zircon-type lutetium orthovanadate (I4<sub>1</sub>/amd, #141) | B3LYP | E<sub>f</sub> -3.29 eV per atom
BaSm<sub>2</sub>Ti<sub>4</sub>O<sub>12</sub> (Pm, #6) | RPBE | E<sub>f</sub> -3.02 eV per atom
sulvanite Cu3NbSe4 (P-43m) | PBE | E<sub>f</sub> -0.53 eV per atom
TlInP2Se6 (P-1) | LAK | E<sub>f</sub> -0.39 eV per atom
FeB-type manganese monoboride | PBEsol | E<sub>f</sub> -0.51 eV per atom [experiment: formation enthalpy -75.3 kJ/mol (orthorhombic, 298.15 K)]
manganese phosphorus triselenide (R-3, #148) | vdW-DF-cx | E<sub>f</sub> -0.23 eV per atom
Mn<sub>7</sub>SiO<sub>12</sub> (I4<sub>1</sub>/acd, #142) | r2SCAN0 | E<sub>f</sub> -2.27 eV per atom [experiment: formation enthalpy -4260 kJ/mol (braunite, 298.15 K)]
full-Heusler Ni<sub>2</sub>TiIn | PET-OMATPES (a learned potential that was trained on r2SCAN), at its own relaxed structure and not DFT's | E<sub>f</sub> -0.36 eV per atom [experiment: formation enthalpy -114 kJ/mol (298 K, direct reaction calorimetry)]
LiClO4 (Pnma) | PET-OMat (a learned potential that was trained on PBE), at its own relaxed structure and not DFT's | E<sub>f</sub> -0.54 eV per atom [experiment: formation enthalpy -380.7 kJ/mol, or -0.6576 eV/atom (298 K)]
BiCu<sub>3</sub>S<sub>3</sub> (P2<sub>1</sub>2<sub>1</sub>2<sub>1</sub>, #19) | rev-vdW-DF2 | E<sub>f</sub> -0.25 eV per atom [experiment: formation enthalpy -209.9 kJ/mol, or -0.3108 eV/atom (298 K, EMF)]
GdSi (Pnma) | optB86b-vdW | E<sub>f</sub> -0.83 eV per atom
perovskite YTiO<sub>3</sub> | revTPSS | E<sub>f</sub> -3.29 eV per atom
praseodymium calcium oxyborate (Cm, #8) | revPBE | E<sub>f</sub> -2.82 eV per atom
tetradymite-type Sb<sub>2</sub>Te<sub>2</sub>Se | r2SCAN, corrected for spin-orbit coupling | E<sub>f</sub> -0.18 eV per atom
B1 cerium monosulfide | rVV10 | E<sub>f</sub> -2.12 eV per atom [experiment: formation enthalpy -456.5 kJ/mol (cubic, 298 K)]
Pt<sub>2</sub>Al<sub>3</sub> (P-3m1, #164) | HSE06+D3 | E<sub>f</sub> -1.11 eV per atom [experiment: formation enthalpy -475 kJ/mol (quoted from the de Boer and Pretorius compilations)]
CaCl2-type calcium bromide (Pnnm, #58) | PET-MAD (a learned potential that was trained on r2SCAN), at its own relaxed structure and not DFT's | E<sub>f</sub> -2.30 eV per atom [experiment: formation enthalpy -682.8 kJ/mol]
BWO (Pca2<sub>1</sub>, #29) | optB88-vdW | E<sub>f</sub> -1.93 eV per atom [experiment: formation enthalpy -1441 kJ/mol (oxide-melt solution calorimetry)]
antimony(V) oxide (C2/c, #15) | PBE+D3 | E<sub>f</sub> -1.28 eV per atom [experiment: formation enthalpy -971.9 kJ/mol, or -1.439 eV/atom (298 K, Barin thermochemical tables)]
Heusler Ni<sub>2</sub>HfGa | PBEsol | E<sub>f</sub> -0.59 eV per atom
rock-salt CaTe (Fm-3m) | r2SCAN+rVV10 | E<sub>f</sub> -1.93 eV per atom [experiment: formation enthalpy -272.1 kJ/mol]
MnSO4 (Cmcm) | r2SCAN+rVV10 | E<sub>f</sub> -1.77 eV per atom [experiment: formation enthalpy -254.6 kcal/mol (298 K, evaluated from literature data)]
α-divanadium carbide | HSE06 | E<sub>f</sub> -0.61 eV per atom [experiment: V2C (phase not stated): formation enthalpy -0.504 eV/atom (298 K)]
zirconium(IV) chloride (P2/c, #13) | revTPSS (remark: it relaxed far from the starting structure) | E<sub>f</sub> -1.85 eV per atom [experiment: formation enthalpy -979.8 kJ/mol (monoclinic, 298 K)]